Task: estimate the rMS-RPBEl result for Zr<sub>2</sub>AlSi<sub>2</sub> (C2/c).
Answer: computed bandgap 0.00 eV

Q: What does HSE06 hybrid DFT give for the PbVO<sub>3</sub>Cl(001) surface (Pnma) (10.7 Å film)?
A: The computed minimum vertical band gap is 3.223 eV.
Measurements on bulk PbVO3Cl (Pnma) find a band gap of 2.25 eV (powder, diffuse reflectance).

Task: estimate the HSE06+D3(BJ) result for 2Ha-TaSe<sub>2</sub>.
Answer: density of states N(E) averaged over approximately E<sub>F</sub> ± 0.4 eV 0.567 states/eV per atom

Q: What does PBEsol+SOC give for Cd<sub>Sn</sub> in Ruddlesden-Popper Ba<sub>2</sub>SnO<sub>4</sub> (I4/mmm) (1 in 5)?
A: The net spin magnetic moment per cell is 1.992 μ_B, the max. atomic spin moment m<sub>s</sub> is 0.249 μ_B and the largest absolute orbital contribution to an atom's magnetic moment is 0.018 μ_B.